{"formula": "inverse spinel magnesium ferrite", "sg": "Imma, orthorhombic", "xc": "DFT-r2SCAN", "remark": "with HSE06's ε∞", "ω_max(Γ) with LO-TO splitting [cm-1]": 744}
{"formula": "BaNd2CuO5", "sg": "P4/mbm", "xc": "r2SCAN+D4", "remark": "4f moments left out", "net magnetic moment μ [μ_B/atom]": 0.11}
{"formula": "rock-salt KBr", "sg": "Fm-3m", "xc": "PBE0", "isotropic shear modulus [GPa]": 7.97, "isotropic Young's modulus [GPa]": 20.2, "ν_iso": 0.265, "elastic stiffness c11 [GPa]": 32.7, "elastic stiffness c12 [GPa]": 5.1, "elastic stiffness c13 [GPa]": 5.1, "observed": "shear modulus = 7.2 GPa (rocksalt), Young's modulus = 26.9 GPa (cubic, single crystal), Poisson's ratio = 0.28 (polycrystal, 298 K), C11 = 34.6 GPa (rock-salt, single crystal, 293 K), C12 = 5.8 GPa (cubic, single crystal, 298 K)"}
{"formula": "europium oxysulfate", "sg": "C2/c, monoclinic", "xc": "vdW-DF3-opt2", "ΔE_f [eV atom⁻¹]": -2.55}
{"formula": "hcp Co", "sg": "P63/mmc", "xc": "BEEF-vdW", "cell volume per atom [Å³/atom]": 11.1, "observed": "volume = 11.08 Å³/atom (diffraction)"}
{"formula": "Eu2ZnGe2OS6", "sg": "P-421m, tetragonal", "xc": "DFT-PBEsol", "calculated energy band gap [eV]": 0.00, "observed": "band gap = 2.35 eV (powder, diffuse reflectance)"}
{"formula": "rock-salt MnO", "sg": "Fm-3m", "case": "on the r2SCAN+U structure", "xc": "mBJ", "calculated energy band gap [eV]": 2.83, "observed": "band gap = 3.7 eV"}
{"formula": "cubic scandia", "sg": "Ia-3, cubic", "xc": "DFT-r2SCAN", "ΔE_f [eV atom⁻¹]": -3.86, "observed": "formation enthalpy = -1909 kJ/mol (C-type (bcc), 298.15 K)"}